Computed values

1. MoIrNi (P21/m), -1.5% biaxial strain in the (001) plane: r²SCAN longest center-to-vertex distance in the Ni coordination polyhedron 2.828 Å, ε⊥ (normal to the (001) plane) 1.581 %
2. Cu7Cd (Fm-3m, No. 225), external pressure of 20 GPa: HSE06 theoretical E_gap 0.00 eV
3. MnFe5CoGe (P2/m, No. 10), biaxially strained by +1% in the (100) plane: PBEsol (remark: doubtful: the average over energy may be far from the value at the Fermi level itself, and can even change the other way) electronic density of states near the Fermi level (within about 0.4 eV) 1.011 states/eV per atom
4. Zn3Sb2 (R-3c, No. 167): r²SCAN volume per atom 22.2 Å3/atom
5. Cs2SiF6 (Fm-3m, No. 225), biaxially strained by -1% in the (111) plane: PBEsol volume per atom 19.1 Å3/atom; vs lab value: unstrained Cs2SiF6 (Fm-3m): volume = 19.52 Å³/atom (diffraction)
6. Li2ZnBr2I2 (P1, No. 1), [010] axis strained uniaxially by +1%: MACE-MPA-0 (machine-learned potential) energy difference ΔE with respect to the unstrained lattice 0.111 meV atom⁻¹, tension-positive uniaxial stress 0.109 GPa
7. In2Ga3P4Sb (Cm, No. 8), [010] axis strained uniaxially by -2.4%: r²SCAN orientationally averaged effective hole mass (harmonic average) 0.168 mₑ, energy difference ΔE with respect to the unstrained lattice 4.971 meV atom⁻¹, tension-positive uniaxial stress -2.768 GPa
8. Sn4Si2TeSe (P-6m2, No. 187): PET-MAD-S 1.6 (machine-learned potential) E_f 0.12 eV/atom
9. LaRu3Ni2 (P6/mmm, No. 191): BLYP (remark: doubtful: it includes the strain energy of another functional's geometry) E_f -0.08 eV/atom
10. Li2MgCl4 (Cmmm, No. 65): PBEsol+D3(BJ) (remark: doubtful: it includes the strain energy of another functional's geometry) E_f -2.00 eV/atom
11. W2Ir3Co3 (Pm, No. 6): r²SCAN E_f -0.17 eV/atom
12. BaSrRhH5 (Imm2, No. 44), [100] axis strained uniaxially by +1.2%: HSE06 energy difference ΔE with respect to the unstrained lattice 0.235 meV atom⁻¹, tension-positive uniaxial stress 0.564 GPa